Computed values

Q: What does MACE-MPA-0 (machine-learned potential) give for cubic Y2O3 [Ia-3]?
A: The cell volume per atom is 15 Å3/atom.
When it is measured, the volume is 14.91 Å³/atom (diffraction).

Task: estimate the vdW-DF-cx result for CdInAlO4 (cadmium indium aluminum oxide) [Imma].
Answer: computed Eg 1.3 eV